DFT results

Within HSE06@PBE, W2Pb6O10Br3Cl (Amm2) (under uniaxial strain of +2% in the [001] direction, other dimensions fixed) is found to have a calculated smallest direct gap of 3.931 eV.
Within MACE-MPA-0 (machine-learned potential), Al2InYO6 (P-3m1) is found to have an elastic constant C44 of 123.4 GPa, a Poisson's ratio (Hill average) of 0.294, a longitudinal speed of sound in a polycrystal of 7.535 km/s, a transverse speed of sound in a polycrystal of 4.073 km/s and an elastic Debye temperature of 596.5 K.
Within LAK, Ni4GeSi (Pmn2_1) is found to have a density of states within about 0.4 eV of the Fermi level of 0.412 states/eV per atom.
AlHgSc6C2 (P4/mmm) (ε_biax = -2.25% in the (001) plane) was studied in DFT-PBE, where its density of states within about 0.2 eV of the Fermi level equals 0.610 states/eV per atom.
Within DFT-r2SCAN, SnTiBa2O6 (P4/mmm) (under biaxial strain of -2.4% in the (100) plane, other dimensions fixed) is found to have an energy relative to the unstrained cell of 21.30 meV/atom and a mean in-plane stress, positive in tension of -11.31 GPa.
WSeTe (P3m1) (-3.6% biaxial strain in the (0001) plane, other dimensions held) was studied in HSE06@PBE, where its calculated band gap equals 0.7 eV.
CrPCl (P3m1) was studied in r²SCAN+rVV10, where its magnetic moment equals 0.7 μB per atom.
Within PBE+D3(BJ), Sb2PClI2 (Pmc2_1) is found to have an electron effective mass of 0.47 electron masses.
As measured, unstrained FeSi (B20, P213) has a band gap of 0.06 eV (approximate value). ε-FeSi (ε_biax = -1% in the (111) plane) was studied in DFT-HSE06 (remark: doubtful: the step to a band edge, which was taken from another method's bands, may not hold here), where its calculated band gap equals 1.4 eV.
Bi5Pb (P-62m) (pressurized to 1.5 GPa) was studied in DFT-PBEsol, where its volume equals 29 Å³ per atom.
KEuHfMoO6 (F-43m) was studied in PBE+U, where its magnetic moment equals 0.7 μB per atom.
In experiments on Re (P63/mmc) at ambient pressure, the volume is 14.71 Å³/atom (diffraction). Within DFT (LDA), hcp Re (P63/mmc) (at 5 GPa) is found to have a volume of 14 Å³ per atom.
When unstrained MoO3 (Pnma) is measured, the volume is 12.69 Å³/atom (diffraction). MoO3-II (P21/m) (+1% uniaxial strain along [010]) was studied in rev-vdW-DF2, where its volume equals 13 Å³ per atom.
Within PBE+U, double perovskite CrWCa2O6 is found to have a largest spin moment on one atom of 2.960 μB.
Experiment gives NiSi (Pnma) a formation enthalpy of -20.6 kcal/mol (298 K). NiSi (F-43m) was studied in PET-OMat-S (machine-learned potential), where its formation energy equals 0.2 eV per atom.
Zn7HgTe8 (Pm) (under biaxial strain of +3% in the (010) plane, other dimensions fixed) was studied in PET-OMat-S+D3(BJ) (machine-learned potential), where its energy relative to the unstrained cell equals 16.48 meV/atom and its mean in-plane stress, positive in tension equals 2.862 GPa.
Within PW91, a freestanding sheet of AlInSTe2 (remark: doubtful: it includes the strain energy of another functional's geometry) is found to have a formation energy of -0.4 eV per atom.
CoBC12P (Ima2) was studied in DFT-PBE, where its largest spin moment on one atom equals 0.610 μB.
Within GLLB-SC, WMoO6 (P4mm) (-1.2% uniaxial strain parallel to [110]) (remark: doubtful: the cells may differ in a second way, such as a distortion that only some of them made, so their differences needn't come from the stated change) is found to have an electron effective mass of 0.38 electron masses.
Within DFT-PBEsol, Li2Si (R-3m) (-3% uniaxial strain along [0001]) is found to have a density of states within about 0.2 eV of the Fermi level of 0.194 states/eV per atom, an energy relative to the unstrained cell of 4.867 meV/atom and a uniaxial stress, positive in tension of -3.272 GPa.
CoFeSi4 (R-3m) (pressurized to 15 GPa) was studied in PET-OMat-S (machine-learned potential), where its volume equals 12 Å³ per atom.
In the lab, unstrained MgO (Fm-3m) shows a volume of 9.44 Å³/atom (diffraction). wurtzite MgO (P6_3mc) (ε_biax = +2.25% in the (0001) plane) was studied in DFT-PBEsol (remark: doubtful: it relaxed to a cell whose proportions differ from the given one's by over 8%), where its volume equals 11 Å³ per atom.
In experiments on unstrained SnMgNa2 (P63/mmc), the volume is 27.85 Å³/atom (293 K, diffraction). Within WC, SnMgNa2 (P6_3/mmc) (-1% uniaxial strain parallel to [0001]) is found to have a volume of 27 Å³ per atom.
Experiment gives TiCs2Cl6 (Fm-3m) a volume of 29.64 Å³/atom (diffraction). vacancy-ordered double perovskite TiCs2Cl6 was studied in PET-MAD-S 1.6 (machine-learned potential), where its volume equals 30 Å³ per atom.
HfGe2TiO8 (Pmm2) was studied in DFT-PBEsol, where its formation energy equals -2.4 eV per atom.
Within PET-OMat-S (machine-learned potential), NiGaO3 (R-3) (remark: not the ground state) is found to have a volume of 10 Å³ per atom.
Within DFT-PBE, NbScGe2 (Pmn2_1) (ε_biax = -0.75% in the (100) plane) is found to have a longest distance from Sc to its first shell of neighbours of 3.044 Å and a strain normal to the (100) plane of 0.653 %.
SnC2O6 (C222) was studied in PBEsol0, where its calculated band gap equals 4.7 eV.
Within PET-MAD-S 1.6 (machine-learned potential), Cu3Au-type Ir3Pa (ε_biax = -1.2% in the (001) plane) is found to have a lowest optical phonon at the zone centre (negative if imaginary) of 81.35 cm⁻¹.
A freestanding sheet of SnPbSe2Te was studied in DFT-HSE06 (remark: doubtful), where its work function equals 5.5 eV.
Within revPBE, Li4Cl3Br (Cmmm) (-1% uniaxial strain along [100]) is found to have a volume of 19 Å³ per atom.
Within DFT (LDA), Al4GaSc3O12 (R3) (remark: doubtful: it includes the strain energy of another functional's geometry) is found to have a formation energy of -3.6 eV per atom.